hexagonal AgAuNa6O2 in P-6m2 / mTASK (remark: doubtful) / hole mass (harmonic mean over directions) 2.412 m_e
Ru4Zn2SnGe in P4/mmm / SevenNet-l3i5 (machine-learned potential) / formation energy -0.1 eV/atom
SrLaAgIn in F-43m / LDA / formation energy -0.4 eV/atom
monoclinic Ag2CrS4Ti in P2/m, constrained to the Na2TiCrS4 lattice / r2SCAN / mean distance to the nearest neighbour 2.558 Å / mean distance from the Ag site to its 6 nearest neighbours 2.810 Å
Zr2Ru3Si in R-3m / N12 / density of states within about 0.2 eV of the Fermi level 1.010 states/eV per atom
ScAgSe2 in R3m, +1.5% uniaxial strain along [0001] / PBEsol / lowest optical phonon at the zone centre (negative if imaginary) 55.23 cm⁻¹
SnGe in P-6m2 / r2SCAN / volume 29 Å³/atom
tetragonal platinum monosulfide in P42/m, [110] axis strained uniaxially by -4.5% / r2SCAN (remark: without LO-TO splitting) / highest zone-center phonon 444 cm-1
CrNi5 in Cmmm / MACE-MPA-0 (machine-learned potential) / volume 11 Å³/atom
MgSc2Se4 in R-3m / HSE06+D3(BJ) / calculated smallest direct gap 2.757 eV [experimental value: MgSc2Se4 (Fd-3m): band gap 2.3 eV (powder, optical absorption)]
hexagonal IrNbZn in P-62m / PET-OMat-S (machine-learned potential) / shear modulus (Hill average) 73.22 GPa / Young's modulus (Hill average) 195.0 GPa / elastic constant C11 320.3 GPa / elastic constant C12 161.8 GPa / elastic constant C13 121.6 GPa / elastic constant C33 294.8 GPa
trigonal AlIn2PSb2 in P3m1 / PET-OMat-S (machine-learned potential) / elastic constant C44 20.36 GPa / Poisson's ratio (Hill average) 0.279 / Vickers hardness (empirical estimate) 3.510 GPa / longitudinal speed of sound in a polycrystal 3.993 km/s / transverse speed of sound in a polycrystal 2.209 km/s / elastic Debye temperature 233.6 K
orthorhombic AlInO4Zn in Imma / r2SCAN+D4 / volume 11 Å³/atom
Pb3PtS7Te in R3m / MS-PBEl / formation energy -0.1 eV/atom
orthorhombic PtRh3 in Cmmm / LDA / volume 14 Å³/atom
orthorhombic Ca4MgS5 in Immm / r2SCAN / hole mass (harmonic mean over directions) 0.536 m_e
LaBr2Cl in Cmcm / PBEsol / transverse speed of sound in a polycrystal 1.342 km/s / elastic Debye temperature 142.2 K
hexagonal NbS2Se2W in P-6m2 / rVV10 / lowest optical phonon at the zone centre (negative if imaginary) 21.07 cm⁻¹
tetragonal AsMg4P2Rb in P4/mmm / r2SCAN+SOC / volume 25 Å³/atom
monoclinic Pb3SnTe4 in C2/m / HSE06 / calculated smallest direct gap 0.877 eV
tetragonal GaHf2Sb3 in P-4m2, at 4.5 GPa / HISS / lowest optical phonon at the zone centre (negative if imaginary) 85.63 cm⁻¹
B2NP in P3m1 / GFN1-xTB (tight binding) / hole mass (harmonic mean over directions) 0.366 m_e / shear modulus (Hill average) 174.3 GPa / Young's modulus (Hill average) 412.7 GPa / elastic constant C11 435.2 GPa / elastic constant C12 85.18 GPa
beta-MoO3 in P21/c / PBEsol (remark: doubtful) / formation energy -2.0 eV/atom [experimental value: MoO3 (orthorhombic, Pnma): formation enthalpy -745 kJ/mol, or -1.93 eV/atom (298 K)]
BaSr2Hf3O9 in P4/mmm / PBEsol / volume 14 Å³/atom
MgCN2 in R-3m, -2% biaxial strain in the (0001) plane / PBEsol / static dielectric constant 8
rhombohedral bismuth trioxide in R-3c / PBEsol / formation energy -1.2 eV/atom [experimental value: Bi2O3 (P21/c): formation enthalpy -138 kcal/mol (298 K)]
triclinic AsHg2I2 in P-1, at 2 GPa / HSE06+D3(BJ) / calculated smallest direct gap 2.150 eV
tetragonal RhSnSr in P4/nmm, uniaxial [110] strain of +3%, laterally clamped / HSE06 / calculated band gap 0.0 eV
TeO2 in Fdd2 / HISS / calculated band gap 5.3 eV [experimental value: TeO2 (α, P41212): optical gap 3.75 eV]
C15b Laves phase CaMgNi4 / PET-OMat-S (machine-learned potential) / volume 14 Å³/atom
chalcopyrite copper aluminum sulfide in I-42d, at 8 GPa / M08-SO / calculated band gap 5.3 eV [experimental value: CuAlS2 (chalcopyrite, I-42d) at ambient pressure: band gap 3.5 eV (direct)]
monoclinic HgMgO3Zn in P2/m, [001] axis strained uniaxially by -2% / r2SCAN / static dielectric constant 13